Computed values

Cu2O5S [C2/m, No. 12] was studied in DFT-r2SCAN, where its E_f equals -1.09 eV per atom. Measurements on it find a formation enthalpy of -927.6 kJ/mol (298 K).
BiO4I [Pca2_1, No. 29] was studied in DFT-HSE06, where its calculated direct band gap equals 4.08 eV.
Fe2TiO4 [Imma] was studied in BLYP, where its volume equals 11.2 Å³/atom. In the lab, Fe2TiO4 (Fd-3m) shows a volume of 11.14 Å³/atom (diffraction).
Within optB88-vdW, chalcopyrite-type ZnGeP2 (remark: without LO-TO splitting) is found to have a highest phonon wavenumber at q = 0 (without LO–TO splitting) of 373 cm⁻¹. When it is measured, the highest zone-centre phonon is 399 cm⁻¹ (optical phonon spectroscopy).
SnAg2BaS4 [I222, No. 23] (using the r²SCAN-relaxed structure) was studied in HISS, where its calculated band gap equals 1.84 eV. In experiments on it, the band gap is 1.77 eV (powder, UV-Vis-NIR diffuse reflectance).
Within G0W0 from HSE06, K3B6O10Cl [R3m] (on the r2SCAN structure) is found to have a calculated direct band gap of 9.23 eV.
marcasite RuP2 was studied in r²SCAN+D4, where its lattice constant a equals 5.104 Å, its b equals 5.888 Å and its lattice parameter c equals 2.885 Å. In the lab, RuP2 (Pnnm) shows a = 5.117, b = 5.891, c = 2.871 Å (diffraction, on the paper's own axes).
filled skutterudite Fe4LaSb12 was studied in rev-vdW-DF2, where its volume equals 22.5 Å³/atom.
InTe [Fm-3m] was studied in vdW-DF2, where its zone-center transverse-optic mode frequency ωTO equals 53.0 cm⁻¹.
layered perovskite Sr2RuO4 [I4/mmm] was studied in DFT-HSE06, where its compression modulus equals 145 GPa.
SnCdTl2Se4 [I-42m, No. 121] was studied in B3LYP, where its calculated band gap equals 1.93 eV. As measured, it has a band gap of 1.32 eV (300 K, optical absorption).
Within r²SCAN+D3, Sn2Ga2S5 [Pna2_1, No. 33] is found to have a volume of 23.4 Å³/atom. Experimentally, Sn2Ga2S5 (Pna21) has a volume of 23.33 Å³/atom (diffraction).